How well do first-principles methods describe PrO2 (Fm-3m)?

Volume: calculated: AM05 15.11 Å³/atom; PET-OMat-S (machine-learned potential) 15.6 Å³/atom; PBE 15.6 Å³/atom | measured: 13.08 Å³/atom (diffraction)
Lattice constant a: calculated: PBE 5.721 Å | measured: 5.392 Å (fluorite, 298 K); 5.394 Å (powder, X-ray diffraction); 5.39 Å (fluorite type (C1))